Benchmark for C6H14O5 (P21)

Volume
- calculated, r2SCAN+rVV10: 7.51 Å³/atom
- measured: 7.96 Å³/atom (150 K, diffraction)